CdNiC₂O₆ in R3̄, (0001) in-plane biaxial strain of -2%; DFT (PBEsol) (remark: without LO-TO splitting); highest-frequency Γ mode without LO–TO splitting 1416 cm-1
MgCrO₄ in Cmcm; DFT (PBEsol) (remark: without LO-TO splitting); highest-frequency Γ mode without LO–TO splitting 1000 cm-1
θ-Al2O3 in C2/m, -1% uniaxial strain along [010]; DFT (PBEsol) (remark: without LO-TO splitting); highest-frequency Γ mode without LO–TO splitting 820 cm-1; vs experiment: unstrained Al2O3 (corundum, R-3c): highest zone-centre phonon 751 cm⁻¹ (ceramic, Raman backscattering)
LiTiTe2 in P-3m1, on the lattice of LiScTe2; MACE-MPA-0 (machine-learned potential) (remark: without LO-TO splitting); highest-frequency Γ mode without LO–TO splitting 238 cm-1
CaPtLi₂ in P4/mmm, cell parameters taken from CaPtAu₂; optPBE-vdW (remark: without LO-TO splitting); highest-frequency Γ mode without LO–TO splitting 402 cm-1
PdPt₂Bi₂ in R3̄m, (0001) plane strained biaxially by +2%, remaining dimensions unchanged; r2SCAN meta-GGA (remark: without LO-TO splitting); highest-frequency Γ mode without LO–TO splitting 148 cm-1
ZrCuAg₂ in I4/mmm; DFT-LDA (remark: without LO-TO splitting); highest-frequency Γ mode without LO–TO splitting 229 cm-1
A15 Ta3Au in Pm-3n, +0.5% biaxial strain in the (001) plane; DFT (PBEsol) (remark: without LO-TO splitting); highest-frequency Γ mode without LO–TO splitting 206 cm-1
Al₅P₃NSb in R3m; DFT (PBEsol) (remark: without LO-TO splitting); highest-frequency Γ mode without LO–TO splitting 656 cm-1
Fe₄Co₅ in I4/mmm, cell parameters taken from Fe₄Pd₅; MACE-MPA-0 (machine-learned potential) (remark: without LO-TO splitting); highest-frequency Γ mode without LO–TO splitting 146 cm-1
BaAg2Si2 in I4/mmm; r2SCAN meta-GGA (remark: without LO-TO splitting); highest-frequency Γ mode without LO–TO splitting 353 cm-1
Zr2MoAu in P4/mmm, +0.75% shear strain between [100] and [001]; PET-MAD-S 1.6 (machine-learned potential) (remark: without LO-TO splitting); highest-frequency Γ mode without LO–TO splitting 221 cm-1
alpha-Bi2SeO5 in Aem2; PET-OMat-S+D3(BJ) (machine-learned potential) (remark: without LO-TO splitting); highest-frequency Γ mode without LO–TO splitting 777 cm-1
ScPtGa in P6₃/mmc; BEEF-vdW (remark: without LO-TO splitting); highest-frequency Γ mode without LO–TO splitting 271 cm-1
Br3F in Cmc21, at 2 GPa; SevenNet-0+D3(BJ) (machine-learned potential) (remark: without LO-TO splitting); highest-frequency Γ mode without LO–TO splitting 504 cm-1
LaMg₆In₂ in P4/mmm, cell parameters taken from SrMg₆In₂; r2SCAN meta-GGA (remark: without LO-TO splitting); highest-frequency Γ mode without LO–TO splitting 247 cm-1
Zr₂CuHg in P4/mmm; PET-OMat-S (machine-learned potential) (remark: without LO-TO splitting); highest-frequency Γ mode without LO–TO splitting 154 cm-1
Sc₂C₃N₆ in R3̄c; DFT (PBEsol) (remark: without LO-TO splitting); highest-frequency Γ mode without LO–TO splitting 2246 cm-1
MgNbPt₂ in P4/mmm; PET-OMat-S (machine-learned potential) (remark: without LO-TO splitting); highest-frequency Γ mode without LO–TO splitting 298 cm-1
KSrP in F4̄3m; DFT-LDA (remark: without LO-TO splitting); highest-frequency Γ mode without LO–TO splitting 201 cm-1
TiIrGa₅ in P4/mmm; DFT (PBEsol) (remark: without LO-TO splitting); highest-frequency Γ mode without LO–TO splitting 255 cm-1
ordered Ge₀.₁₂₅Si₀.₈₇₅ in Amm2; PET-OMAD-S (machine-learned potential) (remark: without LO-TO splitting); highest-frequency Γ mode without LO–TO splitting 497 cm-1
In₆WO₁₂ in R3̄; r2SCAN meta-GGA (remark: without LO-TO splitting); highest-frequency Γ mode without LO–TO splitting 819 cm-1
Cr3Si in Pm-3n; r2SCAN meta-GGA (remark: without LO-TO splitting); highest-frequency Γ mode without LO–TO splitting 430 cm-1